{"compound": "CuAuSn", "space_group": "I4/mmm", "system": "-4.5% biaxial strain in the (110) plane, other dimensions held", "method": "PET-MAD-S 1.6 (machine-learned potential)", "strain energy Es [meV atom⁻¹]": 61.28, "mean in-plane normal stress in the tension-positive convention [GPa]": -13.91}
{"compound": "Y2GeSiO7", "space_group": "Cm, monoclinic", "system": "+2% uniaxial strain along [001]", "method": "MACE-MPA-0+D3(BJ) (machine-learned potential)", "strain energy Es [meV atom⁻¹]": 1.804, "axial stress under uniaxial loading (tensile positive) [GPa]": 2.144}
{"compound": "Hf2Pb3C3Sn2", "space_group": "R3m", "method": "SevenNet-l3i5 (machine-learned potential)", "average volume per atom [Å3/atom]": 22}
{"compound": "Mo3Si5C8", "space_group": "P3m1, trigonal", "system": "+0.75% biaxial strain in the (0001) plane", "method": "r²SCAN", "average volume per atom [Å3/atom]": 11}
{"compound": "indium aluminum gallium selenide In6AlGaSe8", "space_group": "Amm2, orthorhombic", "method": "MACE-MPA-0 (machine-learned potential)", "E_f [eV per atom]": -0.5}
{"compound": "intermetallic Ta3Sn", "space_group": "Pm-3n, cubic", "system": "+1.2% biaxial strain in the (001) plane", "method": "GGA-PBEsol", "average volume per atom [Å3/atom]": 18, "lab value": "unstrained Ta3Sn (Pm-3n): volume = 18.36 Å³/atom (diffraction)"}
{"compound": "HfTi3CN", "space_group": "Amm2, orthorhombic", "system": "-3% uniaxial strain along [100], other dimensions held", "method": "GGA-PBEsol", "mean NN distance [Å]": 2.082, "shortest C–X distance (X in the first shell) [Å]": 2.061, "longest C bond length in the first coordination shell [Å]": 2.210}
{"compound": "hafnium titanium vanadium silicide HfTi2VSi8", "space_group": "Pm, monoclinic", "method": "GGA-PBEsol", "average volume per atom [Å3/atom]": 14}
{"compound": "InBi", "space_group": "F-43m", "method": "r²SCAN", "remark": "doubtful", "density of states N(E) averaged over approximately EF ± 0.2 eV [states/eV per atom]": 0.060}
{"compound": "zinc-blende GaSb", "space_group": "F-43m", "method": "LDA", "remark": "without LO-TO splitting", "maximum zone-center phonon frequency (no LO-TO splitting) [cm-1]": 226, "lab value": "highest zone-centre phonon = 226 cm⁻¹ (by Raman scattering, on a bulk sample)"}
{"compound": "lanthanum scandium titanium oxide La2ScTiO6", "space_group": "P4/mmm, tetragonal", "system": "at 1.5 GPa", "method": "GGA-PBE", "remark": "doubtful", "highest spin moment of any atom [Bohr magnetons]": 0.255}
{"compound": "GeSiO4", "space_group": "Cm, monoclinic", "system": "-1% biaxial strain in the (100) plane", "method": "GGA-PBEsol", "electron effective mass m* [m0]": 0.65}